At the PBEsol level, CaCoNiAs$_{2}$ (calcium cobalt nickel arsenide) in I$\bar{4}$m2, no. 119 shows a net magnetic moment μ of 0.18 μB per atom. According to GLLB-SC, BeBrCl in Ima2, no. 46 (+2% [001] uniaxial strain) (remark: doubtful) has a reciprocal of the direction-averaged inverse hole effective mass of 1.859 mₑ. According to PBEsol, FeB in Pnma (-1.2% uniaxial strain along [010]) has a longest B–neighbour distance in the first coordination sphere of 1.782 angstrom and a ⟨ε$_{⊥}$⟩ of 0.481 %. According to GW (G0W0@LDA), rutile-type ZrO$_{2}$ in P4$_{2}$/mnm, no. 136 has a theoretical minimum direct band gap of 5.344 eV. As measured, ZrO2 (monoclinic, P21/c) has a smallest direct gap of 5.3 eV (electron energy loss spectroscopy). According to SevenNet-0 (machine-learned potential), Ba$_{2}$ZrTiO$_{6}$ (barium zirconium titanium oxide) in P4mm, no. 99 has an atomic volume of 14.5 Å^3/atom. At the MACE-MPA-0 (machine-learned potential) level, Sc$_{2}$LuAlO$_{6}$ (scandium lutetium aluminum oxide) in R3, no. 146 shows an atomic volume of 11.5 Å^3/atom. According to PBE, Y$_{2}$O$_{2}$Se in P$\bar{3}$m1, no. 164 (+2% [0001] uniaxial strain, lateral dimensions fixed) (remark: without LO-TO splitting) has a highest phonon wavenumber at q = 0 (without LO–TO splitting) of 435 cm-1. At the PBE level, SiPbN$_{2}$F$_{2}$ in Cmmm, no. 65 (remark: doubtful) shows a D(E) averaged from about 0.2 eV below to about 0.2 eV above E$_{F}$ of 0.754 states/eV per atom. According to AM05, Cu4SeTe3 in P-6m2 has a D(E) averaged from about 0.2 eV below to about 0.2 eV above E$_{F}$ of 0.418 states/eV per atom. According to PBE, HgZnSSe in R3m, no. 160 (under biaxial strain of +3% in the (0001) plane, other dimensions fixed) (remark: without LO-TO splitting) has a highest phonon wavenumber at q = 0 (without LO–TO splitting) of 238 cm-1. According to MACE-MPA-0 (machine-learned potential), ZrNbC$_{2}$ (zirconium niobium carbide) in R$\bar{3}$m, no. 166 has an enthalpy of formation of -0.75 eV/atom. At the PBEsol level, GaAlAs2 in P-4m2 (-3% biaxial strain in the (001) plane) (remark: without LO-TO splitting) shows a highest phonon wavenumber at q = 0 (without LO–TO splitting) of 404 cm-1.